DFT results

Formula	Symmetry	System	expt.	Functional	Remark	Result
rock-salt BaTe	Fm-3m	-1.5% uniaxial strain along [110]	-	PBE+D3(BJ)	-	calculated lowest direct band-gap energy E$_{dir}$ 1.849 eV
wurtzite BP	P63mc	-	BP (F-43m): volume 11.77 Å³/atom (diffraction)	rSCAN	-	volume per atom 11.6 Å³/atom
VPd$_2$	Immm	-	-	PET-OMAD-S (machine-learned potential)	-	bulk elastic modulus 212 GPa
wurtzite germanium carbide	P6$_3$mc	+2% isotropic strain within the (0001) plane	-	PBEsol+D3(BJ)	-	calculated band-gap energy 2.23 eV
LiAsH$_6$	R$\bar{3}$	-	-	PET-MAD-S 1.6+D3(BJ) (machine-learned potential)	without LO-TO splitting	top zone-centre optical mode 1895 1/cm
lithium zinc thiophosphate	I$\bar{4}$	-	volume 20.96 Å³/atom (diffraction)	PET-MAD-S 1.6+D3(BJ) (machine-learned potential)	-	volume per atom 20.8 Å³/atom
TaMo$_2$CN$_2$	P3m1	-	-	r²SCAN	-	phonon-induced electrical resistivity parallel to the basal plane at room temperature 30.75 μΩ cm; ρ$_c$ (phonon-limited, 300 K) 42.12 μΩ cm; λ$_{ep}$ 0.639; electron mean free path at room temperature 5.243 nm
Y$_2$AsPO$_8$	I$\bar{4}$m2	-	-	PBE	-	volume per atom 12.9 Å³/atom
hexagonal diamond elemental silicon	-	at 4 GPa	-	PBEsol	-	volume strain ε$_V$ -3.842 %
Na2Te	Fm-3m	+0.8% uniaxial strain along [110]	unstrained Na2Te (Fm-3m): volume 32.42 Å³/atom (diffraction)	rev-vdW-DF2	-	volume per atom 32.0 Å³/atom
CsCl-type PdCa	Pm-3m	-	-	PBE	doubtful	mean carrier speed at the Fermi energy 4.822 10⁵ m/s
Pb$_3$CdSe$_4$	R$\bar{3}$m	-	-	PBEsol	-	hole effective mass (harmonic mean over directions) 0.207 m₀; Hill shear modulus 24.14 GPa; isotropic Young's modulus in the Voigt–Reuss–Hill (VRH) scheme 63.60 GPa; elastic tensor component C$_{11}$ 87.07 GPa; elastic tensor component C$_{12}$ 41.89 GPa
ordered In$_{0.5}$Ga$_{0.5}$N	P3m1	-2% isotropic strain within the (0001) plane	-	PBEsol	-	volume per atom 13.0 Å³/atom
HfSiC2	P3m1	-	-	r²SCAN	-	volume per atom 13.1 Å³/atom
TiSiC2	P-4m2	-	-	PBE	-	hole effective mass (harmonic mean over directions) 1.198 m₀; Hill shear modulus 64.65 GPa; isotropic Young's modulus in the Voigt–Reuss–Hill (VRH) scheme 173.6 GPa; elastic tensor component C$_{11}$ 353.3 GPa; elastic tensor component C$_{12}$ 62.68 GPa
rock-salt TiC	Fm-3m	-0.8% biaxial strain in the (110) plane	-	MEAM (force field)	-	strain-induced change in total energy 2.145 meV atom⁻¹; mean in-plane stress σ$_∥$ (positive = tensile) -4.011 GPa